Calculations on Co in Fd-3m with DFT-PBEsol yield a computed energy gap of 0.00 eV. As measured, Co (P63/mmc) has a band gap of 0 eV (a metal, no gap).